* SiSn [P63mc], +1.5% biaxial strain in the (0001) plane: DFT (PBEsol) (remark: without LO-TO splitting) highest-frequency Γ mode without LO–TO splitting 333 cm^-1
* cubic BaSnO3 [Pm-3m], at 20 GPa: DFT (PBE) (remark: without LO-TO splitting) highest-frequency Γ mode without LO–TO splitting 733 cm^-1 [experimental value: BaSnO3 (cubic perovskite, Pm-3m): highest zone-centre phonon 723 cm⁻¹ (single crystal, LO3 mode, flux-grown, far-IR spectroscopy)]
* B1 LiH: MS2 volume 8 Å3/atom [experimental value: volume 8.45 Å³/atom (diffraction)]
* TaZr2TiN4 [P4/mmm]: DFT (r2SCAN) bulk elastic modulus 289 GPa
* PbHgO2 [R-3m]: DFT (PBEsol) frequency of the lowest Γ-point optical mode (negative values denote imaginary frequencies) 41.07 cm^-1
* MoP [P-6m2], +4.5% biaxial strain in the (10-10) plane, other dimensions held: DFT (PBEsol) electronic density of states near the Fermi level (within about 0.2 eV) 0.435 states/eV per atom, mean Fermi speed 5.726 10⁵ m/s, direction-averaged Drude plasma frequency 5.155 eV, direction-averaged ρλ 11.60 10⁻¹⁶ Ω m², strain energy per atom 96.66 meV atom⁻¹, mean biaxial stress (tension positive) 21.88 GPa
* BeO [Fm-3m]: HSE06@PBE calculated smallest direct gap 10.66 eV [experimental value: BeO (P63mc): band gap 10.6 eV]
* cassiterite (SnO₂), (001) biaxial strain, ε = -2%: CHGNet 0.3.0 (machine-learned potential) strain energy per atom 7.347 meV atom⁻¹, mean biaxial stress (tension positive) -4.729 GPa
* Ga-I, external pressure of 20 GPa: DFT (PBE) (remark: without LO-TO splitting) highest-frequency Γ mode without LO–TO splitting 319 cm^-1 [experimental value: Ga (Cmce) at ambient pressure: highest zone-centre phonon 246 cm⁻¹ (Raman scattering)]
* rhombohedral Ta₂Mo₃ [#166]: DFT (PBEsol) electronic density of states near the Fermi level (within about 0.2 eV) 0.481 states/eV per atom, shear modulus (VRH average) 104.2 GPa, Hill Young's modulus E_H 274.9 GPa, elastic stiffness constant C11 390.7 GPa, elastic stiffness constant C12 177.0 GPa, elastic stiffness constant C13 198.9 GPa
* tetragonal NiAl [#123], using the NiCu cell parameters: DFT (PBEsol) frequency of the lowest Γ-point optical mode (negative values denote imaginary frequencies) 272.6 cm^-1
* β-CoAl: RPBE electronic density of states near the Fermi level (within about 0.2 eV) 0.446 states/eV per atom, mean Fermi speed 2.762 10⁵ m/s, direction-averaged Drude plasma frequency 3.893 eV, direction-averaged ρλ 17.47 10⁻¹⁶ Ω m²
* TiSe [P-6m2]: GFN1-xTB (tight binding) volume 18 Å3/atom [experimental value: TiSe (P63/mmc): volume 17.06 Å³/atom (diffraction)]
* trigonal Zn₂SSe [#156]: SevenNet-0 (machine-learned potential) volume 22 Å3/atom
* trigonal NiGa₂ [#164], using the NiAl₂ cell parameters: DFT (LDA) (remark: doubtful) mean Fermi speed 6.385 10⁵ m/s
* AlAs: DFT (PBE) shear modulus (VRH average) 39.88 GPa, Hill Young's modulus E_H 99.88 GPa, elastic stiffness constant C11 104.0 GPa, elastic stiffness constant C12 48.87 GPa, elastic stiffness constant C44 51.08 GPa, VRH Poisson's ratio 0.252 [experimental value: shear modulus 44 GPa, Young's modulus 116 GPa, C11 119.3 GPa (zinc blende, 300 K), C12 57 GPa (zincblende, 298 K), C44 57.2 GPa (zinc blende, 300 K), Poisson's ratio 0.3 (zincblende)]
* SnGe [F-43m], +3% biaxial strain in the (001) plane: DFT (PBEsol) bulk elastic modulus 45 GPa
* ringwoodite (Mg₂SiO₄): PET-OMat-S (machine-learned potential) direction-averaged lattice contribution to the thermal conductivity at 300 K 26.94 W/m-K, Tr(κ_L)/3 at 300 K with zero isotopic mass variance 27.70 W/m-K [experimental value: Mg2SiO4 (forsterite, Pnma): thermal conductivity 3.46 W/(m K) (ceramic)]
* chalcopyrite CuGaTe₂: DFT (PBEsol) calculated smallest direct gap 0.349 eV [experimental value: band gap 1.23 eV (chalcopyrite)]
* L12 Ag₃In, external pressure of 7.5 GPa: DFT (PBEsol) bulk elastic modulus 146 GPa
* GaBP2 [P-4m2], -1% biaxial strain in the (001) plane: B3PW91 calculated E_g 1.4 eV
* cubic Ta₃TiC₄ [#221]: DFT (PBEsol) electronic density of states near the Fermi level (within about 0.4 eV) 0.302 states/eV per atom, shear modulus (VRH average) 231.9 GPa, Hill Young's modulus E_H 563.3 GPa, highest phonon frequency at q = 0 for the cell used in the calculation 640.2 cm^-1, E_mix (ref. TaC and TiC, both Fm-3m) -46.75 meV atom⁻¹, VRH Poisson's ratio 0.215
* tetragonal Li₂SiN₂ [#139]: DFT (PBE) harmonic mean of the directional hole effective masses 1.236 mₑ
* D022 TaAl3 [I4/mmm], -2.4% biaxial strain in the (110) plane: EAM (force field) strain energy per atom 13.08 meV atom⁻¹, mean biaxial stress (tension positive) -5.301 GPa
* rock-salt BaSe [Fm-3m], at 2 GPa: PET-OMAD-S (machine-learned potential) direction-averaged lattice contribution to the thermal conductivity at 300 K 8.505 W/m-K, Tr(κ_L)/3 at 300 K with zero isotopic mass variance 8.649 W/m-K
* CsCl-type ScMg: rVV10 calculated E_g 0.0 eV
* antiperovskite Sc3AlC [Pm-3m]: optB88-vdW formation energy -0.7 eV atom⁻¹
* scheelite-type HfSiO₄ [#88]: DFT (PBE) calculated E_g 4.9 eV [experimental value: HfSiO4 (amorphous): band gap 6.0 eV]
* B2 CuPd [Pm-3m]: revPBE electronic density of states near the Fermi level (within about 0.2 eV) 0.649 states/eV per atom, mean Fermi speed 3.873 10⁵ m/s, direction-averaged Drude plasma frequency 5.958 eV, direction-averaged ρλ 8.784 10⁻¹⁶ Ω m²
* tetragonal AlBP₂ [#115], +1% axial strain in the [100] direction: DFT (PBEsol) unit-cell edge length c 5.198 Å, density 2.624 g/cm³, average nearest-neighbor distance 2.112 Å, shortest B–X distance (X in the first shell) 2.042 Å, distance from boron to the furthest atom in its first coordination sphere 2.054 Å, mean transverse normal strain -0.173 %
* CdTe, (111)-plane biaxial strain: +2.25%, cell clamped out of plane: DFT (PBEsol) calculated smallest direct gap 0.485 eV [experimental value: unstrained CdTe (F-43m): band gap 1.45 eV (bulk)]
* orthorhombic ZrNi₂Si₂ [#69]: DFT (PBEsol) Debye temperature (elastic) 518.1 K